Zr3MoAl2N2 (space group #156), (11-20) slab, thickness t = 6.4 Å by GGA-PBEsol => E_vac − EF 3.24 eV
YbGa2Al2 (space group I4/mmm), (100) surface, 8.3 Å film by r²SCAN (remark: doubtful) => average nearest-neighbor distance ⟨dNN⟩ 2.665 angstrom
MgFe2 (space group #194), (10-10) slab, thickness t = 8.3 Å by r²SCAN => average nearest-neighbor distance ⟨dNN⟩ 2.564 angstrom, extent of the slab's atomic coordinates along the surface normal 7.033 angstrom, shortest interatomic distance d_min 2.378 angstrom
scheelite-type strontium molybdate by r²SCAN => heat of formation -2.81 eV atom⁻¹ [experimental value: formation enthalpy -1548 kJ/mol, or -2.674 eV/atom (powder, 298.15 K, solution calorimetry)]